Simulation summary

trigonal Cs3Sb2Cl9 (P321, trigonal), at a pressure of 4 GPa; HSE06@PBE; computed minimum vertical band gap 2.571 eV [experiment: Cs3Sb2Cl9 (orthorhombic beta phase, Pnma) at ambient pressure: optical gap 2.98 eV (UV-vis diffuse reflectance)]
Ge3Si5 (Pmm2); PBE0; computed minimum vertical band gap 1.822 eV